When HfNbCS [P-6m2] is calculated with rev-vdW-DF2, the DOS near E_F (about ±0.4 eV) is 0.344 states/eV per atom.
We ran PET-OMAD-S (machine-learned potential) on BaO6SrZr2 [P4/mmm] and found that its V/N is 14.3 Å³/atom.
When Cd4O5Sn [I4] is calculated with MACE-MPA-0 (machine-learned potential) (remark: without LO-TO splitting), the ω_max(Γ) is 391 cm-1.
In experiments on FePt (P4/mmm), the volume is 13.80 Å³/atom (diffraction). When FePt [R-3m] is calculated with EAM (force field), the V/N is 12.6 Å³/atom.